Calculated properties

Task: estimate the GW (G0W0@PBE) result for rock-salt LiBr.
Answer: computed bandgap energy 7.38 eV
Experimentally, it has a band gap of 7.9 eV.

Q: What does DFT-PBEsol give for Rb2Ni3S4 (space group Fmmm, #69)?
A: The D_calc is 4.062 g cm⁻³, the mean distance to the closest neighbouring atom is 2.445 Å, the a is 5.811 Å, the lattice parameter b is 9.864 Å, the lattice constant c is 13.56 Å and the average of the 4 shortest interatomic distances from the Ni site is 2.187 Å.
Experimentally, it has a = 5.862, b = 9.937, c = 13.758 Å (on the paper's own axes).

Q: What does DFT (LDA) give for MgZnTe2 (space group P3m1, #156)?
A: The V/N is 30.0 Å³ per atom.

Task: estimate the DFT-PBE result for Ti3Nb2N5 (space group R-3m, #166) (pressure: 3 GPa).
Answer: near-Fermi-level density of states (DOS, window half-width ≈ 0.2 eV) 0.402 states/eV per atom

Task: estimate the DFT-PBEsol result for HfTiSi4 (space group Amm2, #38) (+1.2% uniaxial deformation along [100]).
Answer: a 3.642 Å, lattice parameter b 3.570 Å, lattice constant c 13.85 Å, D_calc 6.249 g cm⁻³, mean distance to the closest neighbouring atom 2.531 Å and shortest Si–X distance (X in the first shell) 2.412 Å

Q: What does DFT-r2SCAN give for HgZnS2 (space group P6_3mc, #186) (+2.25% uniaxial deformation along [1-100])?
A: The computed bandgap energy is 0.74 eV.

Q: What does EAM (force field) give for Ag2CuAl (space group P3m1, #156) (+1.6% uniaxial deformation along [11-20])?
A: The V/N is 15.9 Å³ per atom.

Task: estimate the GLLB-SC result for cubic CsPbBr3.
Answer: electron effective mass 0.25 m_0